DFT results

According to r2SCAN, a neutral vacant lanthanum site in La<sub>2</sub>Ni<sub>2</sub>Ga (space group Cmmm) (30-atom supercell) has a density of electronic states g(E) within roughly 0.4 eV on either side of the Fermi level of 0.722 states/eV per atom. According to SevenNet-0 (machine-learned potential), ordered PbS<sub>0.25</sub>Se<sub>0.5</sub>Te<sub>0.25</sub> (space group P4/mmm) has a lowest zone-center optical phonon frequency (negative if imaginary) of -61.19 cm-1. At the HISS level, Zr<sub>2</sub>TiN(11-20) surface (space group P6<sub>3</sub>/mmc) (film 7.9 angstroms in thickness) shows a density of electronic states g(E) within roughly 0.2 eV on either side of the Fermi level of 0.613 states/eV per atom. At the LDA level, Sc<sub>2</sub>Bi<sub>3</sub>SbTe<sub>9</sub> (space group Cm) (remark: doubtful: it includes the strain energy of another functional's geometry) shows an E<sub>form</sub> of -0.50 eV/atom. At the PET-OMat-S (machine-learned potential) level, a neutral vacant nickel site (site 3 of 5) in CrNi<sub>14</sub>Ga (space group P4/mmm) (pure-element reservoirs, 32-atom supercell) shows a formation energy E<sub>f</sub> of 1.74 eV. According to r2SCAN, Li<sub>2</sub>MnTeO<sub>6</sub> (space group C2) has a lattice parameter a of 5.141 Å, a unit cell dimension b of 8.564 Å and a lattice parameter c of 5.250 Å. According to PBEsol, ordered Hg<sub>0.8</sub>Zn<sub>0.2</sub>S(100) surface (space group I-4m2) (film 6.1 angstroms in thickness) has a CBM depth below vacuum of 4.61 eV. At the r2SCAN level, CaSc<sub>2</sub>Pt<sub>3</sub>(110) surface (space group P4/mmm) (film 9.2 angstroms in thickness) shows a mean nearest-neighbour distance of 2.740 Å, a slab thickness d between the centres of the outermost atoms of 7.547 Å and a minimum nearest-neighbour distance of 2.621 Å. At the r²SCAN+rVV10 level, a neutral Ga vacancy (site 2 of 4) in Ga4Se3S (space group Pmc21) (32-atom cell) (remark: doubtful: the moment doesn't fit the electron count, so bands are partly filled on this k-mesh) shows a total magnetization of the cell of 0.703 μB and a largest atomic spin magnetic moment of 0.166 μB. At the r²SCAN+SOC level, a cadmium substitutional on indium in SrPtIn (space group P31m) (site fraction 1/9) (remark: doubtful: it includes the strain energy of another functional's geometry) shows a substitution energy of 0.36 eV. At the r2SCAN level, K<sub>2</sub>TlBr<sub>3</sub>(001) surface (space group Immm) (film 13.9 angstroms in thickness) shows a VBM depth below vacuum of 5.16 eV. At the r²SCAN+rVV10 level, an aluminum substitutional on tungsten in 2H-WSe<sub>2</sub> (site fraction 1/8) shows a substitution energy of 2.59 eV. At the HSE06 level, Sr<sub>2</sub>AlBiO<sub>6</sub>(100) surface (space group I4/m) (film 5.6 angstroms in thickness) shows a γ<sub>surf</sub> of 0.92 J/m². According to HSE06, a neutral vacant ruthenium site in RuPtO<sub>4</sub> (space group I4<sub>1</sub>md) (pure-element reservoirs, 24-atom supercell) (remark: doubtful: it includes the strain energy of another functional's geometry) has a formation energy E<sub>f</sub> of 6.08 eV. At the r2SCAN level, ScZr<sub>3</sub>Ru<sub>4</sub>(10-10) surface (space group R-3m) (film 5.3 angstroms in thickness) shows a work function of 3.56 eV. According to PBEsol, ordered MgSn<sub>0.5</sub>Si<sub>0.5</sub>P<sub>2</sub>(100) surface (space group I-4) (film 5.8 angstroms in thickness) has a VBM depth below vacuum of 5.08 eV. According to vdW-DF-cx, Hf<sub>2</sub>TaS<sub>4</sub>Se<sub>2</sub> (space group C2/m) has a calculated band gap of 0.00 eV. In experiments on Bi1.5In0.5Se3 (alloy, R-3m), the band gap is 0.6 eV (film, optical). At the B3PW91 level, a sulfur substitutional on selenium (site 2 of 6) in Bi<sub>3</sub>InSe<sub>6</sub> (space group P2<sub>1</sub>/m) (site fraction 1/24) shows a calculated width of the largest electronic gap close to E<sub>F</sub> of 1.319 eV and a calculated HOMO-LUMO gap of 1.319 eV. According to HSE06, Ni3Ge2 (space group Pmma) has a calculated band gap of 0.00 eV. According to PBEsol, CaScSb (space group I4/mmm) (remark: without LO-TO splitting) has a highest-frequency Γ mode without LO–TO splitting of 238 cm-1. At the HSE06 level, Nb<sub>5</sub>Cr<sub>4</sub>Fe(101) surface (space group P4/mmm) (film 9.0 angstroms in thickness) shows a magnetization M of 0.78 μB per atom. According to PBEsol, a neutral Co vacancy in W2Ru5Co (space group Amm2) (32-atom cell) has a density of electronic states g(E) within roughly 0.4 eV on either side of the Fermi level of 0.905 states/eV per atom. According to PBEsol, MgCN<sub>2</sub>(110) surface (space group I-42d) (film 6.3 angstroms in thickness) has a calculated band gap of 4.30 eV. According to HSE06, La<sub>2</sub>FeAlO<sub>6</sub> (space group I4/m) (remark: not the ground state) has a calculated band gap of 3.58 eV.